* trigonal SrAlPbH [#156]: r2SCANh calculated band gap E$_g$ 1.06 eV
* α-BBO (BBO): r2SCAN+rVV10 calculated band gap E$_g$ 5.03 eV [measured: BaB2O4 (β, R3c): band gap 6.43 eV (single crystal, 298 K, direct)]
* Ge3SiO8 [Cmmm]: HSE06 calculated band gap E$_g$ 4.44 eV
* cubic CaHg$_3$ [#221], NSP calculation: r²SCAN calculated band gap E$_g$ 0.00 eV [measured: CaHg3 (hP8 (Ni3Sn type), P63/mmc): band gap 0 eV (a metal, no gap)]
* PdPtS2 [Pmmm]: HSE06 with spin-orbit coupling calculated band gap E$_g$ 0.96 eV
* Sr₂MnWO₆ [No. 148]: r²SCAN calculated band gap E$_g$ 1.45 eV
* tetragonal K$_2$MgH$_4$ [#139]: an optimally tuned hybrid calculated band gap E$_g$ 6.14 eV
* rhombohedral Sr$_3$Mn$_2$O$_8$ [#166]: r²SCAN calculated band gap E$_g$ 1.97 eV
* rhombohedral LiMnCrCl$_6$ [#146]: r²SCAN calculated band gap E$_g$ 2.09 eV
* hexagonal NaSrRe$_3$O$_{12}$ [#176]: HSE06 calculated band gap E$_g$ 6.00 eV
* Li5GaS4 [P21/m]: HSE06 calculated band gap E$_g$ 3.95 eV
* Li10CrSi3O14 [P1]: HSE06 calculated band gap E$_g$ 2.07 eV
* monoclinic CrVF$_4$ [#12]: r2SCAN+U calculated band gap E$_g$ 2.06 eV
* orthorhombic Rb$_2$CuAsSe$_4$ [#70]: HSE06 calculated band gap E$_g$ 1.35 eV
* hexagonal BaPaNbO$_6$ [#188]: HSE06 calculated band gap E$_g$ 4.87 eV
* monoclinic Ca$_2$(CN$_2$)Te [#12]: r²SCAN calculated band gap E$_g$ 2.50 eV
* monoclinic AgHgSI [#10]: HSE06 calculated band gap E$_g$ 2.06 eV
* Cs2HfF6 [Fm-3m]: HSE06 calculated band gap E$_g$ 9.50 eV
* RbBa2Ta3O10 [P4/mmm]: HSE06 calculated band gap E$_g$ 3.40 eV
* post-perovskite alumina: r²SCAN calculated band gap E$_g$ 5.58 eV [measured: Al2O3 (phase not stated): band gap 8.8 eV (approximate)]
* rhombohedral YBiTeSe$_2$ [#160]: HSE06 calculated band gap E$_g$ 1.44 eV
* cubic K$_2$PbCl$_6$ (potassium hexachloroplumbate) [#225]: HSEsol calculated band gap E$_g$ 2.46 eV
* monoclinic Na$_2$CdS$_2$ [#14]: HSE06 calculated band gap E$_g$ 2.67 eV
* Ba3Sr2F10 [R-3m]: r²SCAN calculated band gap E$_g$ 7.35 eV
* KVO3·H2O [Pnma]: r²SCAN calculated band gap E$_g$ 3.41 eV
* alpha-lead fluoride [#62]: DD-r2SCANH with spin-orbit coupling calculated band gap E$_g$ 6.55 eV [measured: PbF2 (Fm-3m): band gap 5.84 eV (298 K, reflectance)]
* cubic Rb$_2$PbCl$_6$ (rubidium hexachloroplumbate) [#225]: HSE06 calculated band gap E$_g$ 2.39 eV
* Mg2NiH4 [C2/m]: HSE06 calculated band gap E$_g$ 0.58 eV [measured: Mg2NiH4 (low-temperature monoclinic, C2/c): band gap 1.68 eV (powder, resistivity and reflection)]
* tetragonal SrLa$_2$Al$_2$O$_7$ [#107]: r2SCANh calculated band gap E$_g$ 4.10 eV
* orthorhombic Be$_3$SeBr$_4$ [#24]: GGA-PBE calculated band gap E$_g$ 4.59 eV
* SbAsTe2Se [R3m]: r2SCAN+D4 calculated band gap E$_g$ 0.44 eV
* Rb3HgCl5 [Fm-3m]: HSE06 calculated band gap E$_g$ 4.15 eV